Calculated properties

compound  space group  case  theory  remark  result  measured
hexagonal SbNbS4  P-6m2  Hf_Nb defect, 1 in 4  vdW-DF-cx  doubtful: it includes the strain energy of another functional's geometry  substitution energy -0.8 eV  -
CoNiGeSi  Pmc21  -  DFT-LDA  doubtful: it includes the strain energy of another functional's geometry  ΔE_f -0.5 eV/atom  -
cubic cobalt  Fm-3m  (111) facet, 4.0 Å film  GGA-PBE  -  total magnetic moment per atom 1.7 μB per atom  -
Bi2Te3-type In2Te3  R-3m  sheet, 3 layers  r2SCAN+D3(BJ)  doubtful  density of states N(E) averaged over approximately E_F ± 0.2 eV 0.248 states/eV per atom  -
tungsten ditelluride  -  2D sheet  GGA-PBEsol  -  theoretical E_gap 1.2 eV  -
trigonal SnGe2Se2Te  P3m1  (11-20) facet, 8.3 Å film  GGA-PBE  -  VBM depth below vacuum 4.8 eV  -
orthorhombic barium hydride  -  (100) facet, 6.6 Å film  vdW-DF-cx  doubtful: it includes the strain energy of another functional's geometry  surface energy σ 0.6 J/m^2  -
ScSbSeTe2  -  sheet  GGA-PBEsol  doubtful  VBM depth below vacuum 5.7 eV  -
TiMoC  P3m1  -  optB86b-vdW  doubtful: it includes the strain energy of another functional's geometry  ΔE_f -0.5 eV/atom  -
monoclinic CsK3Ag2SbBi  Pm  -  GGA-PBE  -  mean nearest-neighbour (NN) distance of potassium for a coordination number of 15 4.062 Å; mean nearest-neighbour (NN) distance of cesium for a coordination number of 15 4.059 Å  -
zinc-blende ZnS  F-43m  neutral S vacancy, 32-atom cell, Zn-rich  GGA-PBEsol  -  formation enthalpy 2.1 eV  -
tetragonal ordered CdTe0.5Se0.5  P-4m2  -  WC  -  theoretical E_gap 0.3 eV  -
trigonal InGa2SbAs2  P3m1  (11-20) facet, 4.3 Å film  HSE  -  theoretical minimum direct band gap 2.186 eV  -
monoclinic NiCu3  C2/m  (010) facet, 5.0 Å film  DFT-LDA  doubtful  density of states N(E) averaged over approximately E_F ± 0.2 eV 0.546 states/eV per atom  -
trigonal Cr2CN  P-3m1  (0001) facet, 8.1 Å film  GGA-PBEsol  -  theoretical E_gap 0.0 eV  -
Mg2Zn2TeSe3  R3m  -  GGA-PBEsol  -  average electron effective mass 0.11 m_0  -
Co2FeAl  Fm-3m  -  GGA-PBEsol  -  a 5.625 Å  a = 5.73 Å (polycrystal, X-ray diffraction)
monoclinic CoAl7  P2/m  (110) facet, 7.2 Å film  DFT-LDA  -  workfunction 4.1 eV  -
hexagonal indium monotelluride  P6_3/mmc  -  PBE+D3(BJ)  -  a 4.317 Å; c-axis lattice parameter 17.57 Å; ρ_calc 5.678 g/cm3; mean nearest-neighbour distance 2.825 Å; mean spacing of neighbouring layers 8.785 Å  InTe (tetragonal, I4/mcm): density 6.29 g/cm³
rhombohedral HfTaSi2  R-3m  neutral Si_i defect, 28-atom cell, from the pure elements  GGA-PBE  doubtful: it includes the strain energy of another functional's geometry  formation enthalpy 1.9 eV  -
TaMoS4  P-3m1  Bi substituting for S (site 1 of 4), 1 in 24  rev-vdW-DF2  doubtful: the average over energy may be far from the value at the Fermi level itself, and can even change the other way  density of states N(E) averaged over approximately E_F ± 0.4 eV 0.260 states/eV per atom  -
CsCl-type cobalt monosilicide  Pm-3m  (110) facet, 7.8 Å film  GGA-PBEsol  -  surface energy σ 1.1 J/m^2  -
Mg2ZnO3  C2/m  neutral Zn vacancy, 36-atom cell  GGA-PBE  -  mean outward relaxation of the nearest neighbours around the defect 0.114 Å; largest atomic shift in the host crystal 0.129 Å  -
tetragonal Zr2CN  P4/mmm  -  GGA-PBEsol  -  ρ_calc 7.066 g/cm3; mean nearest-neighbour distance 2.304 Å; mean nearest-neighbour (NN) distance of nitrogen for a coordination number of 6 2.305 Å; mean nearest-neighbour (NN) distance of carbon for a coordination number of 6 2.305 Å  -
orthorhombic zirconium germanate  Cmmm  -  MACE-MPA-0 (machine-learned potential)  -  B_0 196 GPa  ZrGeO4 (I41/a): bulk modulus 238 GPa
hexagonal V2CrTa3C6  P-6  -  PET-OMat-S (machine-learned potential)  -  Voigt–Reuss–Hill shear modulus 103.5 GPa; E_VRH 275.0 GPa; C11 364.1 GPa; C12 238.8 GPa; C13 160.3 GPa; C33 574.3 GPa  -
berndtite (tin disulfide)  P-3m1  2D sheet, 5 layers  PBE+D3(BJ)  -  directional harmonic mean hole mass ⟨1/m_h*⟩⁻¹ 1.880 m_0  -
Al3Ga2P3As2  Cm  -  PET-OMat-S (machine-learned potential)  -  V/N 22 Å3/atom  -
B3PN2  -  2D sheet  WC  doubtful: it includes the strain energy of another functional's geometry  mixing energy relative to isostructural BN and BP sheets 267.6 meV/atom  -
cubic In4P3N  P-43m  -  GGA-PBE  -  highest phonon frequency at q = 0 for the cell used in the calculation 406.3 1/cm; energy of mixing ΔE_mix (reference states: InP and InN, both in space group F-43m) 94.59 meV/atom  -
TiSi2  Immm  (010) surface, 11.9 Å film  GGA-PBE  -  workfunction 4.4 eV  TiSi2 (Fddd): work function 3.95 eV
trigonal Ga2AlP2As  P3m1  (11-20) facet, 3.9 Å film  r²SCAN  -  electron affinity 3.6 eV  -